According to PBE0, CdCs2F2Cl2 (P4/mmm) has a calculated minimum vertical band gap of 5.970 eV.

At the HSE06@PBE level, boron nitride (P-6m2) (biaxial ε∥ = -0.8%, (0001) plane) shows a calculated minimum vertical band gap of 5.901 eV. As measured, BN (hexagonal layered, P63/mmc) has a smallest direct gap of 6.36 eV (film, 300 K, photocurrent excitation spectroscopy).

According to PBE+D3(BJ), a 2D sheet of Ga2In2SSe3 has a calculated minimum vertical band gap of 1.644 eV.

At the B3LYP level, HgCdSSe (P3m1) (biaxial ε∥ = -2%, (0001) plane) shows a calculated minimum vertical band gap of 1.010 eV.

At the HSE06@PBE level, Ga2InBN4 (Cm) shows a calculated minimum vertical band gap of 2.304 eV.

At the GGA-PBE level, 3R-tungsten(IV) sulfide ((0001)-plane biaxial strain: -4.5%, cell clamped out of plane) shows a calculated minimum vertical band gap of 2.027 eV. In experiments on unstrained WS2 (3R, R3m), the smallest direct gap is 2.06 eV (77 K, A exciton transition energy, exciton binding not added).

According to HSE06@PBE, wurtzite carborundum ((10-10)-plane biaxial strain: +1.5%, cell clamped out of plane) has a calculated minimum vertical band gap of 4.994 eV. When unstrained SiC (cubic, F-43m) is measured, the smallest direct gap is 6.0 eV (300 K).

According to PBE0, Ag3VO4 (C2/c) (+3% biaxial strain in the (001) plane) has a calculated minimum vertical band gap of 3.242 eV.